MACE-MPA-0+D3(BJ) (machine-learned potential) gives tetragonal Al$_{2}$PSb [P$\bar{4}$m2] a lowest zone-center optical phonon frequency (negative if imaginary) of 100.3 cm^-1.
DFT-PBE gives LaY5O9 [Cm] (-0.8% biaxial strain in the (001) plane) an effective mass of electrons of 1.12 mₑ.
GW (G0W0 from PBE) predicts that GeSi3O8 [C2/m] has a calculated minimum direct band gap of 6.151 eV.
DFT-PBEsol predicts that a sheet of WMo2ReTe8 has a calculated bandgap energy of 0.00 eV.
DFT-PBEsol predicts that orthorhombic HfMnSi [Cmcm] has a D$_{calc}$ of 9.919 g cm⁻³, a mean nearest-neighbor separation of 2.468 angstrom, an a-axis length of 3.458 angstrom, a lattice parameter b of 9.681 angstrom, a c lattice constant of 5.231 angstrom and a mean distance d$_{avg}$ of the 4 nearest atoms from the Hf site of 2.728 angstrom.
DFT-r2SCAN gives GdGaAl2O6 [Cm, no. 8] (on the lattice of InGaAl2O6) a net spin moment of 0.70 Bohr magnetons per atom.
MACE-MPA-0 (machine-learned potential) gives MgPbO3 [R3c] a formation energy per atom of -1.76 eV per atom.
PET-OMat-S (machine-learned potential) gives Li4Ru3NiO8 [R-3m] a V/N of 9.3 Å^3/atom.
vdW-DF predicts that In2Ga2SSe3 [P3m1] (-1% biaxial strain in the (0001) plane) has a calculated minimum direct band gap of 0.840 eV.
MACE-MPA-0 (machine-learned potential) gives trigonal AuBiCuSn [P3m1] a bulk modulus B of 69 GPa.
PET-MAD-S 1.6 (machine-learned potential) gives trigonal AlBN$_{2}$ [P3m1] (applied [1$\bar{1}$00]–[11$\bar{2}$0] shear of +2.25%) a lowest zone-center optical phonon frequency (negative if imaginary) of 316.6 cm^-1.
MACE-MPA-0 (machine-learned potential) gives tetragonal B$_{2}$FePd [I$\bar{4}$m2] a bulk modulus B of 221 GPa.
DFT-HSE06 predicts that hexagonal O$_{2}$Si [P6$_{2}$22] has a calculated bandgap energy of 7.33 eV. When O2Si (amorphous, fused silica) is measured, the band gap is 9.0 eV (298 K).
DFT-r2SCAN gives monoclinic IrNi$_{3}$Si$_{4}$ [Cc] (uniaxial strain ε = -0.8% along [001]) a N(E) within ~0.4 eV of E$_{F}$ of 0.257 states/eV per atom, an energy difference ΔE with respect to the unstrained lattice of 0.705 meV/atom and a stress along the uniaxial loading direction (positive for tension) of -2.223 GPa.
PBE+D3(BJ) gives hexagonal NbSe$_{4}$W [P$\bar{6}$m2] a V/N of 20.5 Å^3/atom.
DFT-HSE06 gives monoclinic Ga$_{4}$N$_{6}$ScY [Cm] a calculated minimum direct band gap of 3.793 eV.
DFT-PBEsol gives fluorite-type CoSi2 [Fm-3m] (-0.8% biaxial strain in the (001) plane) (remark: without LO-TO splitting) a top zone-centre optical mode of 350 cm^-1.
revTPSS predicts that cubic BaBiFeO$_{6}$Sr [F$\bar{4}$3m] (at 8 GPa) (remark: not the ground state; doubtful) has a N(E) within ~0.2 eV of E$_{F}$ of 0.217 states/eV per atom and a spin polarisation in the vicinity of the Fermi level of -79.48 %.
DFT (LDA) gives rhombohedral Al$_{5}$Ta [R$\bar{3}$c] a V/N of 15.7 Å^3/atom.
PBE+D3 predicts that rhombohedral AlAuO$_{2}$ [R$\bar{3}$m] (at 1.5 GPa) (remark: doubtful) has a N(E) within ~0.2 eV of E$_{F}$ of 0.046 states/eV per atom.
DFT-r2SCAN predicts that rhombohedral CdHgSTe [R3m] ((0001) plane strained biaxially by +3%) has a V/N of 31.5 Å^3/atom.
vdW-DF-cx gives 1T-PtSe$_{2}$ [P$\bar{3}$m1] (uniaxial strain ε = -2.4% along [1$\bar{1}$00]) a N(E) within ~0.2 eV of E$_{F}$ of 0.250 states/eV per atom.
DFT (LDA) gives orthorhombic BeZn$_{2}$ [Amm2] a N(E) within ~0.2 eV of E$_{F}$ of 0.120 states/eV per atom.
rVV10 gives InHgB2C2 [P-3m1] (remark: without LO-TO splitting) a top zone-centre optical mode of 763 cm^-1.
DFT-PBE gives hexagonal SeZn a lowest zone-center optical phonon frequency (negative if imaginary) of 54.63 cm^-1.
PET-OMat-S (machine-learned potential) gives Ce2BiO2 [I4/mmm, no. 139] (-1.5% biaxial strain in the (100) plane) a V/N of 20.9 Å^3/atom. Experiment gives unstrained Ce2BiO2 (I4/mmm) a volume of 22.35 Å³/atom (diffraction).
DFT-r2SCAN gives monoclinic AlN$_{3}$Y$_{2}$ [C2/m] (constrained to the Sc$_{2}$AlN$_{3}$ lattice) a mean nearest-neighbor separation of 2.073 angstrom and a mean distance d$_{avg}$ of the 6 nearest atoms from the Y site of 2.219 angstrom.
DFT (LDA) predicts that magnetite (Fe3O4) [Fd-3m] (remark: not the ground state) has a N(E) within ~0.4 eV of E$_{F}$ of 1.046 states/eV per atom, a spin polarisation in the vicinity of the Fermi level of -26.15 % and a largest local spin magnetic moment μ$_{spin}$ of 3.457 Bohr magnetons. When it is measured, the ordered moment is 3.82 μB (single crystal, for Fe, 298 K, A (tetrahedral) site, 1.2% Ti, room temperature uncertain).
DFT-HSE06 gives CaRuO3 [I4/mcm] a calculated bandgap energy of 0.00 eV. In experiments on CaRuO3 (Pnma), the band gap is 0 eV (a metal, no gap).
PET-MAD-S 1.6 (machine-learned potential) predicts that trigonal Al$_{3}$NP$_{2}$ [P3m1] has a C44 of 52.45 GPa, a Poisson's ratio from the Hill-averaged bulk and shear moduli of 0.263, a H$_{V}$ (empirical estimate) of 8.239 GPa, a v$_{L}$ (polycrystal) of 8.125 km/s, a v$_{t}$ (polycrystal) of 4.606 km/s and a Debye temperature from elastic wave velocities of 594.4 K.
DFT-r2SCAN gives rhombohedral As$_{3}$CdCsO$_{6}$ [R3] (remark: doubtful) a m$_{h}$* (harmonic average over directions) of 1.087 mₑ.
DFT-PBEsol predicts that cubic FePd [Pm$\bar{3}$m] (remark: not the ground state) has a V/N of 13.5 Å^3/atom.